Task: estimate the r2SCAN result for the GaBSb₂(11-20) surface (R3m, no. 160) (t_film = 4.0 Å).
Answer: computed direct gap Eg,dir 1.295 eV

Task: estimate the LDA result for the Na₄SnS₄(001) surface (P-42₁c, no. 114) (t_film = 3.5 Å).
Answer: computed direct gap Eg,dir 2.155 eV

Task: estimate the revPBE result for a (0001) film of Ga13C2 (about 12 Å thick, with Al for the outermost Ga).
Answer: computed direct gap Eg,dir 0.370 eV

Task: estimate the HSE06@PBE result for boehmite (HAlO₂) (Cmc2₁, no. 36).
Answer: computed direct gap Eg,dir 7.257 eV

Q: What does HSE06 give for the (100) surface of In2AlSb2As (Imm2) (6.6 Å film)?
A: The computed direct gap Eg,dir is 1.115 eV.

Q: What does HSE06 give for the wurtzite MgTe(11-20) surface (t_film = 20.5 Å)?
A: The computed direct gap Eg,dir is 3.375 eV.
Experiment gives bulk MgTe (β, wurtzite, P63mc) a band gap of 3.49 eV (direct).

Q: What does HSE06 give for zinc-blende BP?
A: The computed direct gap Eg,dir is 4.347 eV.
Experimentally, BP (F-43m) has a smallest direct gap of 4.25 eV (film, photo- and electroreflectance).

Task: estimate the PBE result for the Ga₅PAs₂Sb₂(11-20) surface (R3m, no. 160) (t_film = 8.2 Å).
Answer: computed direct gap Eg,dir 1.093 eV

Q: What does r2SCAN+D3(BJ) give for a nanosheet of α-SnO (2L)?
A: The computed direct gap Eg,dir is 2.573 eV.
In experiments on bulk SnO (P4/nmm), the smallest direct gap is 2.27 eV.

Q: What does r2SCAN give for Ga₃Sb₂P (Imm2, no. 44)?
A: The computed direct gap Eg,dir is 0.513 eV.

Task: estimate the r2SCAN+D3(BJ) result for a nanosheet of CuI (P3m1, no. 156) (3L).
Answer: computed direct gap Eg,dir 2.286 eV
When bulk CuI (F-43m) is measured, the band gap is 2.95 eV.

Q: What does HSE06@PBE give for Sr₂MgB₂S₆ (C2/m, no. 12)?
A: The computed direct gap Eg,dir is 2.736 eV.